Calculated properties

HISS run on cobalt germanide CoGe₂ [No. 64] finished: atomic volume = 14 Å³ per atom
LAK run on Mg-Ta-Ir compound MgTaIr₂ [No. 225] finished: atomic volume = 16 Å³ per atom
SCAN+rVV10 run on Y-Ag-Al compound Y₃AgAl₅ [No. 189] finished: atomic volume = 21 Å³ per atom
DFT (PBEsol) run on ruthenium platinum oxide RuPtO₄ [No. 65], at 6 GPa finished: atomic volume = 10 Å³ per atom
PET-OMAD-S (machine-learned potential) run on cesium platinum carbide Cs₂PtC₂ [No. 164] finished: atomic volume = 28 Å³ per atom [experimental value: volume 28.71 Å³/atom (diffraction)]
r2SCAN meta-GGA run on vanadium gallium oxide V₃GaO₈ [No. 8], -3.6% uniaxial strain along [010] finished: atomic volume = 11 Å³ per atom
OFR2 run on zirconium titanium oxide ZrTi₂O₆ [No. 8] finished: atomic volume = 11 Å³ per atom
MACE-MPA-0 (machine-learned potential) run on Hf-Ru-In-Ga compound Hf₃Ru₆InGa₂ [No. 71] finished: atomic volume = 16 Å³ per atom